Calculated properties

AgInGa₄Te₄Se₄ in P-42m, #111 by DFT (r2SCAN) => heat of formation -0.48 eV per atom
CaMgSi (calcium magnesium silicide) in P4/nmm, #129 by DFT (PBEsol) (remark: without LO-TO splitting) => maximum zone-center phonon frequency (no LO-TO splitting) 314 1/cm
Pd3FeAg2 in P4/mmm by hybrid DFT (HSE06) => calculated bandgap 0.00 eV
MoAs (molybdenum monoarsenide) in P-6m2, #187 by DFT (r2SCAN) => a-axis lattice constant 3.351 Å, lattice parameter c 3.327 Å, mass density 8.772 g/cm^3, avg. NN distance r_NN 2.551 Å, As–neighbour distance averaged over the 6 closest atoms 2.551 Å
LaPtNi in Imma by DFT (PBEsol) => resistivity ρ at 300 K 29.3 μΩ-cm
ZrGeO₄ (zirconium germanate) in Cmmm, #65, (010) in-plane biaxial strain of -1.5% by mBEEF => strain-induced change in total energy 13.72 meV atom⁻¹, avg. in-plane stress (+ = tension) -10.85 GPa
Zr₂NbCo₂ in Immm, #71, (001) in-plane biaxial strain of +1.2% by DFT (PBEsol) => electronic density of states near the Fermi level (within about 0.2 eV) 0.883 states/eV per atom, strain-induced change in total energy 4.048 meV atom⁻¹, avg. in-plane stress (+ = tension) 3.320 GPa
zinc-blende indium phosphide in F-43m, #216 by DFT (r2SCAN) (remark: without LO-TO splitting) => maximum zone-center phonon frequency (no LO-TO splitting) 295 1/cm; vs experimental value: highest zone-centre phonon 302 cm⁻¹ (zinc blende, confocal micro-Raman)